Calculated properties

formula; space group; system; method; volume [Å³/atom]; experiment
LiNbO3-type magnesium metatitanate; No. 161; -; DFT-PBEsol; 10.2; MgTiO3 (R-3): volume = 10.25 Å³/atom (diffraction)
Ba₂ZrPbO₆; No. 87; -; DFT (r2SCAN); 15.3; -
Rb₂TeBr₃Cl₃; No. 8; -; hybrid DFT (HSE06); 35.0; -
ordered W₀.₅Mo₀.₅Te₂; No. 35; -; DFT (LDA); 24.9; -
CuAl₃P₂Te₂; No. 115; -; MS2; 23.4; -
indium titanate; No. 63; -; DFT (r2SCAN); 13.3; -
La₂RuAg; No. 11; -; DFT (r2SCAN); 26.5; -
Lu2BrClI4; Pm; -; rVV10; 35.4; -
LaIn₂Al₂; No. 139; -; DFT-PBEsol; 23.7; -
A15 Ti₃Pd; -; -; PET-OMAD-S (machine-learned potential); 15.6; -
BaNiO3; P63mc; -1% biaxial strain in the (0001) plane; PET-OMat-S (machine-learned potential); 13.4; unstrained BaNiO3 (P63mc): volume = 13.20 Å³/atom (diffraction)
Ag₃Pd; No. 221; -; vdW-DF3-opt1; 16.3; -